Computed values

CaFe₂(P₂O₇)₂ (P1̄, no. 2); r2SCAN+U; electron effective mass at 8° from the a axis: 13 mₑ
MgInSn₂ (Cmcm, no. 63); r²SCAN; interband part of Im ε(ω) at a photon energy of 0.5 eV: 106; interband part of Im ε(ω) at a photon energy of 0.75 eV: 69; interband part of Im ε(ω) at a photon energy of 1 eV: 62; interband part of Im ε(ω) at a photon energy of 1.25 eV: 44; interband part of Im ε(ω) at a photon energy of 1.5 eV: 45; interband part of Im ε(ω) at a photon energy of 2 eV: 31
Rb₂NaCrCl₆ (Fm3̄m, no. 225); r2SCAN+U+rVV10; electron effective mass: 1.80 mₑ
Sc₆Cu₅Ga (Cmmm, no. 65); r²SCAN; real part ε1 of the complex permittivity for 633 nm light: -0.76; imaginary part of the dielectric function at 633 nm: 9.3
ordered Sc₂In₀.₅Al₀.₅N (P6̄m2, no. 187); r²SCAN; V/N: 17 Å^3/atom
Ag(VO)2(PO4)2 (P21/c); r2SCAN+U; V/N: 12 Å^3/atom [experimental value: volume 12.06 Å³/atom (diffraction)]
PdCu2Au3In3 (P-62m); r²SCAN; average volume of palladium atoms by Bader partitioning: 17.6 Å3; average volume of copper atoms by Bader partitioning: 13.0 Å3; average volume of gold atoms by Bader partitioning: 21.1 Å3; average volume of indium atoms by Bader partitioning: 16.2 Å3
ScPt₆Cu₅ (P2/m, no. 10); r²SCAN; optical absorption per unit volume of a small spherical particle in water between 400 and 700 nm: 16 μm²/μm³; optical absorption per unit volume of a small spherical particle in water between 700 and 1350 nm: 4.3 μm²/μm³
Rb₂CeSm₂Se₆ (C2/m, no. 12); HSE06 (remark: 4f levels left out); calculated energy gap: 2.1 eV
BiCdInBr₆ (P3̄1c, no. 163); r2SCAN+rVV10; Vzz(Bi): 1.61 ×10²¹ V/m²; EFG asymmetry (Bi): 0.00; magnitude of the Bi quadrupole coupling constant: 16.4 MHz; frequency of the uppermost Bi NQR line: 2.73 MHz; Vzz(Cd): -0.42 ×10²¹ V/m²; EFG asymmetry (Cd): 0.00
Li₃NiMn₃O₈ (P1̄, no. 2); HSE06; largest sphere-integrated Mn moment magnitude: 3.34 Bohr magnetons; largest sphere-integrated Ni moment magnitude: 1.67 Bohr magnetons
Ba₂AgScO₄ (P4/mmm, no. 123); r2SCAN shifted to the HSE06 gap; refractive index for 589 nm light polarised normal to the c axis: 2.12; refractive index along the c axis at 589 nm: 2.20
Mn₂Pd₉Ag (P4/mmm, no. 123); r²SCAN; elastic stiffness C11: 200 GPa; elastic stiffness C12: 143 GPa; elastic stiffness C13: 140 GPa; elastic stiffness C33: 203 GPa; elastic stiffness C44: 76.3 GPa; elastic stiffness C66: 76.9 GPa
Bi2MgFeO6 (R3); r2SCAN+U; Bi 6s electron count per atom (filled states): 1.7; mean energy of the filled bismuth 6s states measured from the valence band edge: -8.59 eV; Bi 6p electron count per atom (filled states): 1.3; mean energy of the filled bismuth 6p states measured from the valence band edge: -4.02 eV; Fe 3d electron count per atom (filled states): 5.6; mean energy of the filled iron 3d states measured from the valence band edge: -5.82 eV
Na₂VAs₂ (Ibam, no. 72); r²SCAN; calculated energy gap: 0.3 eV
CoRh4CuGa2 (P4/mmm); r²SCAN; bare conduction-electron plasma energy Ep: 4.62 eV; minimum principal-axis bare plasma energy ħω_p,min: 4.41 eV; position of the lowest plasmon resonance: 19.49 eV; negative of the ratio of the real to the imaginary part of the permittivity at 633 nm: 0.05; solar absorptance of an opaque sample: 41 %; luminous transmittance T_lum for a 10 nm thin film: 19 %
KTlGeSeS₂ (P1̄, no. 2); r2SCAN+rVV10; formation energy relative to the convex hull: 10 meV per atom; cohesive energy of the solid: 3.48 eV per atom; density: 4.51 g/cm3; E_form (SOC): -0.755 eV per atom
cadmium oxide (P4₂/mnm, no. 136); r²SCAN; ΔHf: -1.1 eV per atom [experimental value: CdO (monteponite, Fm-3m): formation enthalpy -61.7 kcal/mol (298 K)]
SmYGeBr₂ (P3m1, no. 156); HSE06 (remark: 4f levels left out); calculated energy gap: 0.5 eV
Y₂Ta₃Si₄ (P2₁/c, no. 14); r²SCAN; interband part of Im ε(ω) at a photon energy of 3 eV: 14; interband part of Im ε(ω) at a photon energy of 5 eV: 10
Zr₂SiP₃ (P4̄m2, no. 115); r²SCAN; Fermi-level DOS projected onto Zr 4d orbitals (per eV per Zr atom): 0.28; Fermi-level DOS projected onto Si 3p orbitals (per eV per Si atom): 0.16; Fermi-level DOS projected onto P 3p orbitals (per eV per P atom): 0.23
La₃Ag₄Ga₂ (C2/m, no. 12); r²SCAN; modulus of elasticity in shear: 18.6 GPa; Young's modulus: 50.6 GPa; Poisson's ratio σ: 0.36; density: 7.49 g/cm3; bulk modulus of elasticity: 52.8 GPa; universal anisotropy index (5G_V/GR + KV/KR − 6): 1.1
SrAg2In (P63/mmc); r²SCAN; interband part of Im ε(ω) at a photon energy of 0.5 eV: 66; interband part of Im ε(ω) at a photon energy of 0.75 eV: 33; interband part of Im ε(ω) at a photon energy of 1 eV: 17; interband part of Im ε(ω) at a photon energy of 1.25 eV: 9.5; interband part of Im ε(ω) at a photon energy of 1.5 eV: 5.5; interband part of Im ε(ω) at a photon energy of 2 eV: 5.9
ErP (Fm-3m); r²SCAN; modulus of elasticity in shear: 69.3 GPa; Young's modulus: 167 GPa; Poisson's ratio σ: 0.21; density: 7.48 g/cm3; bulk modulus of elasticity: 94.9 GPa; universal anisotropy index (5G_V/GR + KV/KR − 6): 0.40 [experimental value: density 7.472 g/cm³ (X-ray)]
K2YSbTe4 (P2/m); r2SCAN+rVV10; calculated Eg^dir: 1.56 eV; calculated Eg^SOC: 1.38 eV
SrNiRhGe₂ (I4̄m2, no. 119); r²SCAN; ρλ product along the least favorable axis: 18.7 ×10⁻¹⁶ Ω m²
TlBaPSe₄ (P2₁/m, no. 11); r2SCAN+rVV10; electron effective mass: 0.59 mₑ
D022-scandium trialuminide; r²SCAN; interband part of Im ε(ω) at a photon energy of 3 eV: 21; interband part of Im ε(ω) at a photon energy of 5 eV: 11
manganese aluminate (Imma, no. 74); HSE06; calculated energy gap: 3.1 eV
MnPtHfO6 (P42nm); r2SCAN+U; average spin moment per Mn atom including induced moments: 3 Bohr magnetons
NbAu (P4/mmm); r²SCAN; average net Bader charge per Nb atom: 1.01 e; average net Bader charge per Au atom: -1.01 e
Mg₃Ag₂In (P4/mmm, no. 123); r²SCAN; ρλ product along the least favorable axis: 10.8 ×10⁻¹⁶ Ω m²